Simulation summary

Calculations on MoO₃-II with DFT-LDA yield a calculated band gap of 1.87 eV. Measurements on MoO3 (orthorhombic alpha-MoO3, Pnma) find a band gap of 3.2 eV.
Calculations on monoclinic C₆H₁₄Cl₄CoAs₂ in No. 14 with HSE06+D3 yield a calculated band gap of 4.68 eV.
Calculations on rhombohedral PtHgF₆ in No. 148 (uniaxial strain ∥ [0001]: -0.8%) with DD-RSH-CAM yield a calculated band gap of 6.12 eV.
With GW (G0W0@PBEsol), we obtain for Zn4SiGe3O12 in Cm (+3% biaxial strain in the (010) plane) a calculated band gap of 5.21 eV.
With DFT-LDA, we obtain for monoclinic InGa₃N₃Sb in No. 8 (lattice parameters set to InAl₃N₃Sb values) a calculated band gap of 0.00 eV.
Calculations on orthorhombic Ti₄BC in No. 74 with MS-B86bl yield a calculated band gap of 0.00 eV.
Calculations on tetragonal LaCu₆As₂ in No. 123 with hybrid DFT (HSE06) yield a calculated band gap of 0.00 eV.
Calculations on orthorhombic GeBi₂S₂Te₂ in No. 25 (external pressure of 0.5 GPa) with hybrid DFT (HSE06) yield a calculated band gap of 0.00 eV.
Calculations on trigonal ordered Sr₀.₂₅Ca₀.₇₅Ag in No. 156 with DFT (PBEsol) yield a calculated band gap of 0.00 eV.
With DFT (PBEsol), we obtain for Sn2Ge5Se3Te4 in Cm (+1% biaxial strain in the (100) plane) a calculated band gap of 0.00 eV.
Calculations on Co3AlNi4 in P2/m with DFT (PBEsol) yield a calculated band gap of 0.00 eV.
With AM05, we obtain for hexagonal Mg₃La₃NiPd₂ in No. 189 a calculated band gap of 0.00 eV.